Computed values

Crystal; Space group; Method; Volume [Å³ per atom]; measured
Fe3Ge; Pm-3m; PBEsol; 11.6; Fe3Ge (P63/mmc): volume = 12.21 Å³/atom (diffraction)
BeGeAs2; I-42d; PBE; 20.3; -
Ca₆AsNSb₂; Fm3̄m, no. 225; PBEsol; 26.5; -
zinc blende aluminum monophosphide; -; PBE+D4; 20.2; -